Simulation summary

PET-OMAD-S (machine-learned potential) run on In5N2As2Sb (space group R3m) finished: volume per atom = 23.7 A^3/atom
r²SCAN run on CuNi3O4 (space group Fmmm, orthorhombic) finished: volume per atom = 9.9 A^3/atom
PET-OMAD-S (machine-learned potential) run on InSbS3Se (space group P1) finished: volume per atom = 27.9 A^3/atom
PET-MAD-S 1.6+D3(BJ) (machine-learned potential) run on trilithium arsenide (space group P63/mmc, hexagonal) finished: volume per atom = 15.3 A^3/atom; vs measured: volume = 16.27 Å³/atom (diffraction)
r²SCAN run on BaSrIr4CuSb3 (space group I212121, orthorhombic) finished: volume per atom = 21.4 A^3/atom
r²SCAN run on Ta2RuRhGaAl (space group Amm2, orthorhombic) finished: volume per atom = 15.1 A^3/atom
SevenNet-0 (machine-learned potential) run on TaNi2Au (space group Fmmm) finished: volume per atom = 14.1 A^3/atom
r²SCAN run on cubic double perovskite Cs2KInCl6 finished: volume per atom = 33.0 A^3/atom